evGW0@r²SCAN gives 1T-SnSe2 in P-3m1 (+1.5% biaxial strain in the (0001) plane) a calculated smallest direct gap of 1.612 eV. Experiment gives unstrained SnSe2 (P-3m1) a smallest direct gap of 1.62 eV (optical measurement).